Computed values

crystal & space group & system & functional & remark & result & experiment \\
\hline
In4AlP2Sb3 & Imm2 & - & DFT-r2SCAN & - & cell volume per atom 29.9 Å3/atom & - \\
W2AuAl & I4/mmm & - & SCAN+rVV10 & - & computed E_g 0.00 eV & - \\
Ba2AgB2O6 & C2/m & - & MACE-MPA-0 (machine-learned potential) & - & formation energy -2.41 eV/atom & - \\
Sr2Pd4As3Sb & P-4m2 & - & HSE12s & - & computed E_g 0.00 eV & - \\
FeMnNi3 & Cmcm & at p = 2.5 GPa & MEAM (force field) & doubtful: it relaxed to a cell whose proportions differ from the given one's by over 8% & cell volume per atom 11.3 Å3/atom & - \\
HgBr2 & Cmc2_1 & at p = 1.5 GPa & GW (G0W0 from PBE) & - & computed lowest direct bandgap 3.230 eV & HgBr2 (Cmc21) at ambient pressure: band gap = 3.6 eV (diffuse reflectance) \\
chalcostibite CuSbS2 & Pnma & at 1.5 GPa & DFT-PBEsol & - & harmonic average of the effective mass of holes over crystal directions 2.165 m_0 & - \\
C8H6Se2 & P2_1/c & at the lattice parameters of C8H6S2 & TPSSh & - & computed E_g 2.90 eV & - \\
ZrTlAl2 & P4/mmm & - & MACE-MPA-0 (machine-learned potential) & - & lowest zone-center optical phonon frequency (negative if imaginary) 101.6 cm⁻¹ & - \\
Pd2PtFe5 & Cmmm & - & PET-OMat-S (machine-learned potential) & - & cell volume per atom 13.4 Å3/atom & - \\
NbV2Se4Te2 & P3m1 & - & r2SCAN+D3(BJ) & - & computed E_g 0.00 eV & - \\
MnFeRhGe & F-43m & -0.8% biaxial strain parallel to (111) & HISS & doubtful: the run may have ended in a false, metastable or unconverged electronic or spin state & DOS near E_F (about ±0.2 eV) 0.424 states/eV per atom; spin polarization P close to the Fermi level -41.22 %; maximum atom-resolved spin moment 3.940 μB & - \\
La2TiN2S2 & I4/mmm & - & DFT (LDA) & doubtful: it includes the strain energy of another functional's geometry & formation energy -2.13 eV/atom & - \\
Pd3Al & P6_3/mmc & - & MACE-MPA-0 (machine-learned potential) & - & K_0 154 GPa & - \\
C5H3ClN2O2 & P1 & at p = 2 GPa & rVV10 & without LO-TO splitting & highest optical phonon frequency at Γ 3155 cm⁻¹ & - \\
SrC2-II & - & - & DFT-PBEsol & - & computed lowest direct bandgap 2.347 eV & - \\